Computed values

| compound | space group | case | functional | remark | V/N [Å3/atom] | expt. |
|---|---|---|---|---|---|---|
| Li4CrFe3O8 | P2/m, monoclinic | -0.8% (001) biaxial strain | rigid-ion Morse (force field) | - | 9 | - |
| mercury(II) telluride | P63/mmc, hexagonal | - | DFT-PBEsol | - | 34 | HgTe (F-43m): volume 34.01 Å³/atom (diffraction) |
| Pb3Zn2S5 | I4/mmm, tetragonal | - | r2SCAN+rVV10 | - | 23 | - |
| TiNb11 | Immm | at 2 GPa | DFT-PBEsol | - | 17 | - |
| dimercury diiodide | I4/mmm, tetragonal | - | BEEF-vdW | - | 43 | volume 34.92 Å³/atom (150 K, diffraction) |
| ScRhGe | P-62m | +0.8% uniaxial strain along [11-20] | r2SCAN+rVV10 | - | 16 | - |
| Pd5Bi | Cmme, orthorhombic | under uniaxial strain of +0.75% in the [100] direction | DFT-r2SCAN | - | 16 | - |
| simple cubic arsenic | - | - | r2SCAN+D3(BJ) | doubtful: two programs disagree under rev-vdW-DF2 | 20 | As (R-3m): volume 21.53 Å³/atom (diffraction) |
| KHCl2 | P21/m | - | rev-vdW-DF2 | - | 25 | - |
| HfZr2Pd4As4 | Pm, monoclinic | under uniaxial strain of +2.25% in the [001] direction | PET-MAD-S 1.6 (machine-learned potential) | - | 18 | - |
| CsNa2Bi | R-3m, rhombohedral | - | DFT-HSE06 | - | 41 | - |
| HfNiAl | P-62m | -3.6% uniaxial strain along [1-100] | DFT-PBEsol | - | 15 | - |